hybrid DFT (HSE06) predicts that CaAuCuGe2 (I-4m2) has a calculated energy band gap of 0.0 eV.

DFT (r2SCAN) gives MgBe5S2Te4 (P3m1) (+3% uniaxial strain along [0001]) (remark: without LO-TO splitting) a highest optical phonon frequency at Γ of 580 1/cm.

DFT (r2SCAN) gives Cs₂AgAuTiS₄ (C222, no. 21) a conduction-band effective mass of 0.69 m₀.

DFT (PBEsol) gives Cd₅SSeTe₃ (R3m, no. 160) (+1.6% [0001] uniaxial strain, lateral dimensions fixed) (remark: without LO-TO splitting) a highest optical phonon frequency at Γ of 260 1/cm.

DFT (PBEsol) predicts that Cs₂KMoBr₃F₃ (Fmm2, no. 42) (remark: doubtful) has a conduction-band effective mass of 2.29 m₀.

DFT (r2SCAN) predicts that RhIn₂ (Cmc2₁, no. 36) ([001] axis strained uniaxially by +1.5%) has a distance from In to its farthest first-shell neighbor of 2.726 angstrom and an average transverse strain of -0.635 %.

DFT (r2SCAN) gives CsMgRhCl6 (P312) (remark: without LO-TO splitting) a highest optical phonon frequency at Γ of 334 1/cm.

r²SCAN+D3(BJ) gives HfZrSnS₆ (R3, no. 146) (external pressure of 2 GPa) (remark: without LO-TO splitting) a highest optical phonon frequency at Γ of 343 1/cm.

DFT-LDA gives CaCu₂SiTe₄ (I4̄2m, no. 121) (remark: without LO-TO splitting) a highest optical phonon frequency at Γ of 356 1/cm.

hybrid DFT (HSE06) predicts that PtRuNi2Si2 (P4mm) has a bulk modulus K of 246 GPa.

DFT-LDA gives Si₂GeSn (R3̄m, no. 166) (remark: without LO-TO splitting) a highest optical phonon frequency at Γ of 469 1/cm.

hybrid DFT (HSE06) gives YTiCu2 (P4/mmm) (remark: doubtful) a ΔEf of -0.1 eV/atom.

PET-OMAD-S (machine-learned potential) gives Be₂SeS (Cmmm, no. 65) a transverse elastic wave velocity in the polycrystal of 3.490 km s⁻¹ and a θD from the mean sound velocity of 457.5 K.

DFT (r2SCAN) predicts that Be2Zn2TeSe3 (Pm) (+2% biaxial strain in the (100) plane) has a cell parameter a of 6.391 angstrom, a lattice constant b of 3.960 angstrom, a unit-cell edge length c of 6.921 angstrom, a mass density of 4.866 g cm⁻³, an average distance from each atom to its closest neighbor of 2.356 angstrom and a d_min(Se–first shell) of 2.259 angstrom.

PET-MAD-S 1.6 (machine-learned potential) gives IrRhZnSi (F4̄3m, no. 216) a V/N of 13 Å^3/atom.

hybrid DFT (HSE06) gives CsRbHOCl (P1) (+1.5% biaxial strain in the (001) plane, other dimensions held) a calculated direct band gap of 4.663 eV.

DFT (PBEsol) gives Mg3InGaO6 (R3m) a bulk modulus K of 142 GPa.

When NiO (Fm-3m) is measured, the volume is 9.12 Å³/atom (diffraction). HISS predicts that nickel oxide (P4₂/mmc, no. 131) has a V/N of 10 Å^3/atom.

hybrid DFT (HSE06) gives YRhCuSi₂ (I4̄m2, no. 119) (remark: without LO-TO splitting) a highest optical phonon frequency at Γ of 411 1/cm.

DFT (PBEsol) predicts that LiMgTeI (R3m, no. 160) has a conduction-band effective mass of 0.21 m₀.

HSE12s gives Al₃As₂N (Cmc2₁, no. 36) a calculated energy band gap of 2.3 eV.

DFT (PBEsol) gives Ag₂ZnSiSe₂S₂ (C2, no. 5) a conduction-band effective mass of 0.14 m₀.

r²SCAN+rVV10 gives V₂O₂IBr₃ (P1, no. 1) (remark: doubtful) a largest single-site spin moment (m_max) of 0.826 μB.

r²SCAN+D3(BJ) predicts that LiCa₂NS (P4/mmm, no. 123) has a conduction-band effective mass of 0.40 m₀.

MGGAC gives Rb₂CdF₄ (I4/mmm, no. 139) (+1.6% isotropic strain within the (001) plane) a calculated direct band gap of 6.064 eV.

DFT (r2SCAN) predicts that Lu₂Ir₃Ga (R3̄m, no. 166) has an average DOS within approximately ±0.2 eV of the Fermi level of 0.532 states/eV per atom, a directionally averaged bare plasma frequency of 4.151 eV, a bare in-plane plasma frequency ωp,ab of 3.312 eV, an intraband plasma energy for polarisation parallel to the c axis of 5.454 eV, a direction-averaged resistivity scaling figure of merit (ρ0λ) of 14.17 10⁻¹⁶ Ω m² and an in-plane ρ0 × λ (⊥ c) of 19.51 10⁻¹⁶ Ω m².

DFT (r2SCAN) predicts that CuInGa₄S₈ (P4̄2m, no. 111) has a mass density of 3.964 g cm⁻³, an average distance from each atom to its closest neighbor of 2.301 angstrom, a cell parameter a of 5.215 angstrom, a unit-cell edge length c of 10.99 angstrom and an avg. NN distance at the S site (3 neighbors) of 2.330 angstrom.

DFT (PBEsol) predicts that MgB₂C₂ (I4/mcm, no. 140) (remark: doubtful: the cell is unstable against strain in DFT) has a C11 of 258.3 GPa, a C12 of 542.9 GPa, a C13 of -3.15 GPa, a C33 of 157.7 GPa and a C44 of 25.07 GPa.

hybrid DFT (HSE06) gives RaSrF₂ (R3̄m, no. 166) a V/N of 30 Å^3/atom.

hybrid DFT (HSE06) gives Ca2La4Mn2ON (I4/mmm) a ΔEf of -0.8 eV/atom.

r²SCAN+D3(BJ)-ATM gives Nb₃VO₁₀ (Pm, no. 6) (remark: doubtful) a conduction-band effective mass of 1.24 m₀.

DFT-LDA predicts that Sc3Bi2Te (C2/m) has a V/N of 25 Å^3/atom.